Ta5Ti3 [Im-3m] by r2SCAN => volume 17.6 Å³/atom
triclinic Cu1 Mo1 Se4 [P-1, no. 2] by BEEF-vdW => volume 21.7 Å³/atom
triclinic Ag3 Cd2 Cu1 Ge2 S2 Te6 [P1, no. 1], at 2 GPa by HSE06 => volume 27.8 Å³/atom
tetragonal Hf6 N2 Ti1 Zr1 [P4/mmm, no. 123] by r2SCAN => volume 17.9 Å³/atom
monoclinic Cd2 In1 Na1 S4 [Cm, no. 8] by LDA => volume 24.7 Å³/atom
AlB2-type zirconium diboride, -2% uniaxial strain along [1-100] by HSEsol => volume 9.9 Å³/atom; vs observed: unstrained ZrB2 (P6/mmm): volume 10.18 Å³/atom (diffraction)
Ta3NbN4 [Imm2] by PBEsol => volume 10.7 Å³/atom
trigonal Mg1 Mn1 O6 Te1 [P312, no. 149], at 8 GPa by r2SCAN (remark: not the ground state) => volume 10.2 Å³/atom
tetragonal Co2 Mn1 Ni9 [P4/mmm, no. 123], at 4 GPa by HSE06 => volume 11.0 Å³/atom
tetragonal Mo4 Ru3 [I4/mmm, no. 139] by r2SCAN+D3(BJ)-ATM+SOC => volume 14.9 Å³/atom
orthorhombic Ge1 Ni1 Ru3 Si2 Zr2 [Amm2, no. 38] by r2SCAN => volume 15.1 Å³/atom
BaSr3O8 [Fmmm], -2% uniaxial strain along [001] by HSE06 => volume 15.8 Å³/atom
orthorhombic Nb1 Ti5 [Amm2, no. 38] by r2SCAN => volume 17.4 Å³/atom
orthorhombic As2 Ba2 Hg1 [Cmc2<sub>1</sub>, no. 36] by HSE06 => volume 32.6 Å³/atom
trigonal Al2 Co8 Mo1 Nb1 [P3m1, no. 156] by r2SCAN (remark: doubtful) => volume 12.3 Å³/atom
orthorhombic N1 O3 Sr2 Ta1 [Immm, no. 71], +1.5% biaxial strain in the (001) plane by HSE06 => volume 15.0 Å³/atom
tetragonal Cr1 Fe2 Ni9 [P4/mmm, no. 123] by MEAM (force field) => volume 11.2 Å³/atom
cubic Au1 In1 Pd1 Zr1 [F-43m, no. 216], +1% biaxial strain in the (111) plane by r2SCAN-L => volume 19.1 Å³/atom
monoclinic Re1 S4 V1 [Cm, no. 8], at 4 GPa by rVV10 => volume 16.7 Å³/atom
K2MgZrSe3S [P1] by HSE06 => volume 25.5 Å³/atom
C4H5BrClN3 [P-1], +4.5% biaxial strain in the (001) plane by rVV10 => volume 12.3 Å³/atom; vs observed: unstrained C4H5BrClN3 (P-1): volume 11.97 Å³/atom (158 K, diffraction)
FrRb2TaTe4 [P-42c], P222 order with 33% unlike pairs by HSE06 => volume 47.1 Å³/atom
Ru2Cu3 [R-3m] by PBEsol => volume 12.4 Å³/atom
AlB2-type chromium diboride by PBEsol => volume 7.4 Å³/atom; vs observed: volume 7.82 Å³/atom (diffraction)